[PET-OMat-S (machine-learned potential)] YAg3P (space group P4mm): lowest optical phonon frequency at Γ (imaginary shown as negative) = 91.95 cm-1
[DFT-PBEsol] Ag2O2Pb (space group C2/c, monoclinic), ε_biax = +2.4% in the (010) plane (remark: doubtful): mean electronic dielectric constant ε∞ = 8.333, long-wavelength index of refraction (isotropic average) = 2.887
[DFT-PBEsol] B4VZr2 (space group Immm, orthorhombic), ε_biax = +1.2% in the (001) plane: DOS within ~0.2 eV of EF = 0.448 states/eV per atom, total energy per atom referenced to zero strain = 3.888 meV per atom, mean in-plane normal stress in the tension-positive convention = 4.799 GPa
[DFT-PBEsol] AgCs2I (space group P4/mmm, tetragonal) (remark: doubtful): average electron effective mass = 0.30 m₀
[LDA (VWN)] S2SnSr (space group R-3m, rhombohedral): average electron effective mass = 0.25 m₀
[DFT-PBEsol] Al2CuNb (space group P4/mmm, tetragonal): elastic modulus C13 = 96.03 GPa, elastic modulus C33 = 249.7 GPa, elastic modulus C44 = 101.2 GPa, direction-averaged Drude plasma frequency = 4.725 eV, ab-plane unscreened plasma frequency = 4.681 eV, c-axis Drude plasma frequency = 4.812 eV
[DFT-HSE06] Ge2O6Sn (space group Ima2, orthorhombic) (remark: without LO-TO splitting): ω_max(Γ) = 972 cm-1
[CHGNet 0.3.0 (machine-learned potential)] tetragonal BaO2, uniaxially strained by +1.5% along [110], zero transverse strain: total energy per atom referenced to zero strain = 1.268 meV per atom, uniaxial stress σ (positive in tension) = 1.506 GPa
[mTASK] AlLiPdTi (space group F-43m, cubic): harmonic mean of the directional hole effective masses = 0.946 m₀
[DFT-HSE06] SnO2 (space group C2/m): calculated band gap = 3.51 eV [experiment: SnO2 (rutile, P42/mnm): band gap 3.59 eV]
[DFT-r2SCAN] akimotoite (MgO3Si), shear strain of +2.25% between the [11-20] and [0001] directions (remark: without LO-TO splitting): ω_max(Γ) = 809 cm-1 [experiment: unstrained MgO3Si (R-3): highest zone-centre phonon 802 cm⁻¹ (powder, 293 K, Raman spectroscopy)]
[DFT (LDA)] S4VY (space group P-1, triclinic) (remark: doubtful): harmonic mean of the directional hole effective masses = 1.280 m₀